Computed values

Rh3Te8 (R-3) was studied in DFT-r2SCAN, where its formation enthalpy equals -0.39 eV/atom.

BaCa2Bi2 (P-3m1) was studied in r2SCANh, where its formation enthalpy equals -1.19 eV/atom.

Within DFT-PBE, CaAl2Si2-type BaMg₂As₂ is found to have a formation enthalpy of -0.96 eV/atom.

tetragonal SnF₄ (P4/mbm) was studied in r2SCAN+rVV10, where its formation enthalpy equals -2.58 eV/atom. Experimentally, SnF4 (I4/mmm) has a formation enthalpy of -1188 kJ/mol (298.15 K).

tetragonal K₃FeO₅ (I4/mcm) was studied in DFT-r2SCAN, where its formation enthalpy equals -1.40 eV/atom.

tetragonal UFe₂P₂ (I4/mmm) was studied in DFT-r2SCAN, where its formation enthalpy equals -0.75 eV/atom.

Within DFT-PBE, tetragonal Rb₃Y₂H₈ (I4/mmm) is found to have a formation enthalpy of -0.34 eV/atom.

FeB-type TiSi (Pnma) was studied in DFT-r2SCAN, where its formation enthalpy equals -0.80 eV/atom. As measured, it has a formation enthalpy of -143 kJ/mol (mass spectrometry).

Within r2SCAN+rVV10, tetragonal CsLiMn₂As₂ (P4/nmm) is found to have a formation enthalpy of -0.66 eV/atom.

Within DFT-r2SCAN, orthorhombic LuCd₂F₇ (Aem2) is found to have a formation enthalpy of -3.22 eV/atom.

triclinic Li₄Fe₃F₁₂ (P1) was studied in r2SCAN+U, where its formation enthalpy equals -2.83 eV/atom.

Rb2CuVS4 (Fddd) was studied in DFT-r2SCAN, where its formation enthalpy equals -1.22 eV/atom.